Calculated properties

RbPb2Cl5 (No. 14), on the r2SCAN+rVV10 structure by DD-RSH-CAM with spin-orbit coupling -> calculated lowest direct bandgap 5.17 eV [observed: band gap 4.83 eV (monoclinic)]
MnP-type PtSi by GGA-PBE -> volume 15.4 Å³/atom [observed: volume 14.95 Å³/atom (diffraction)]
rock-salt KCl by r²SCAN+rVV10, at 300 K with vibrations -> volume 31.2 Å³/atom [observed: volume 31.15 Å³/atom (diffraction)]
double perovskite Ba2CoWO6 by r²SCAN+D3 -> formation energy -2.66 eV atom⁻¹
H4B2O4 (P21/c) by rev-vdW-DF2 -> formation energy -1.40 eV atom⁻¹ [observed: H4B2O4 (phase not stated): formation enthalpy -1410 kJ/mol (single crystal, 298.15 K, solution reaction calorimetry)]
Zr2SnC MAX phase by r²SCAN+D3 -> a-axis length 3.358 Å, lattice parameter c 14.603 Å [observed: a = 3.358, c = 14.57 Å (211 MAX phase)]
TlHgCl3 (No. 62) by r²SCAN0 -> a-axis length 9.309 Å, lattice parameter b 4.389 Å, lattice parameter c 14.077 Å [observed: a = 9.16, b = 4.355, c = 14.04 Å (powder X-ray diffraction, on the paper's own axes)]
ferruccite (NaBF4), on the r2SCAN structure by RPA -> formation energy -3.14 eV atom⁻¹ [observed: formation enthalpy -1844.7 kJ/mol (298 K)]
h-LuMnO3 (No. 185) by r²SCAN+D3 -> C33 369 GPa, C44 105 GPa, C66 57.6 GPa
orthorhombic LaGaO3 (Pnma) by HSEsol -> calculated lowest direct bandgap 5.75 eV [observed: band gap 4.4 eV]
Nb2AlC MAX phase (No. 194) by BEEF-vdW (remark: without LO-TO splitting) -> highest-frequency Γ mode without LO–TO splitting 627 cm^-1
L12-ordered CoPt3 by DFT-LDA -> total magnetic moment per atom 0.65 μ_B/atom [observed: saturation moment per atom 0.61 μB]
Ni2MnIn (Fm-3m) by B3LYP -> a-axis length 6.150 Å [observed: a = 6.069 Å (L21, 298 K)]
Rb2In2(Te4O10)(TeO3)2 (No. 2) by PBE+D3 -> a-axis length 5.803 Å, lattice parameter b 7.613 Å, lattice parameter c 11.168 Å, angle between the b and c axes 79.69 degrees, angle between the a and c axes 89.45 degrees, γ 69.88 degrees
KIO4 (I41/a) by HSE06 hybrid DFT -> static dielectric constant ε0 5.8 [observed: static permittivity 5.09 (scheelite structure, polycrystal, 298 K)]
Ba2YGaTe5 (Cmc21), on the r2SCAN+rVV10 structure by LC-ωPBE -> calculated energy gap 5.22 eV [observed: band gap 1.08 eV (powder, diffuse reflectance)]
tetragonal KCuF3 (No. 140) by r2SCAN meta-GGA (remark: the highest polar mode's) -> ωTO(Γ) 492 cm^-1
BaSrTi2O6 (Fm-3m) by r²SCANh -> formation energy -3.44 eV atom⁻¹
RhPb (No. 191) by r²SCAN-L -> volume 21.5 Å³/atom [observed: volume 20.61 Å³/atom (diffraction)]
cubic Laves phase TaCo2 by HSE06 hybrid DFT -> Co spin magnetic moment ms 1.94 Bohr magnetons
ZnWO4 (P2/c) by rev-vdW-DF2 -> K0 148 GPa [observed: bulk modulus 145 GPa (wolframite)]
TiAu2 (No. 139) by AM05 -> Ti spin magnetic moment ms 0.00 Bohr magnetons
cubic Cs2AgInCl6, on the r2SCAN+rVV10 structure by LC-ωPBE -> calculated lowest direct bandgap 7.46 eV
X2-Y2SiO5 by HSEsol -> ε_inf 3.20 [observed: electronic permittivity 3.12 (middle principal value, infrared generalized ellipsometry)]
rutile GeO2 by r²SCANh -> aggregate shear modulus 156 GPa, polycrystalline Young's modulus E 392 GPa, Poisson's ratio (polycrystalline average) 0.254, C11 348 GPa, C12 195 GPa, C13 188 GPa [observed: shear modulus 150.8 GPa (rutile structure, 298 K, isotropic average), Young's modulus 378 GPa (tetragonal), Poisson's ratio 0.256 (rutile, 293 K, Hill average of single-crystal elastic constants, ultrasonic pulse), C11 337.2 GPa (single crystal, ultrasonics), C12 188.2 GPa (rutile structure, 298 K), C13 187.4 GPa (single crystal, ultrasonics)]
MnBr2 (No. 164) by revPBE (remark: it relaxed far from the starting structure) -> Mn spin magnetic moment ms 4.45 Bohr magnetons [observed: ordered moment 5 μB (trigonal, for Mn, 1.35 K)]
La4FeSb2Se10 (No. 57) by GGA-PBE (remark: in its own antiferromagnetic order) -> total magnetic moment per atom 0.00 μ_B/atom
GdCd4O(BO3)3 (Cm) by GGA-PBE (remark: in its own antiferromagnetic order) -> total magnetic moment per atom 0.00 μ_B/atom
Ta3N5 (Cmcm) by revPBE -> a-axis length 3.915 Å, lattice parameter b 10.342 Å, lattice parameter c 10.380 Å [observed: a = 3.893, b = 10.264, c = 10.264 Å (diffraction, on the paper's own axes)]
LuAu2 (No. 139) by SCAN -> a-axis length 3.623 Å, lattice parameter c 8.814 Å [observed: a = 3.623, c = 8.875 Å (MoSi2 type)]
PbFeO(BO3) (No. 62) by PBE0, Reuss's bound, as under hydrostatic pressure -> K0 55 GPa
rock-salt BaO (Fm-3m) by HSEsol -> a-axis length 5.474 Å [observed: a = 5.52 Å (sodium chloride structure, 298 K)]